DFT results

Compound  Symmetry  Case  Method  Average volume per atom [Å³/atom]  lab value
Au2ZnIn3  Pn-3m  -  HSE12s  22.5  -
BaSrNb4O12  P2/m  -1.2% biaxial strain in the (100) plane  PET-OMat-S (machine-learned potential)  14.1  -
TaMo6  R-3m, No. 166  -  HISS  15.7  -
Nb4InGaC2  P-6m2, No. 187  -  r2SCAN  15.1  -
Sc2IrAgAl4  Amm2, No. 38  -1% biaxial strain in the (010) plane  PBEsol  17.1  -
C10H10Fe  P21/c  at 2 GPa  rVV10  8.0  -
PdSe2  C2/m, No. 12  -  PET-OMat-S (machine-learned potential)  20.7  PdSe2 (Pbca): volume 21.20 Å³/atom (diffraction)
Sc2Te2Se  Immm, No. 71  -  r2SCAN  28.2  -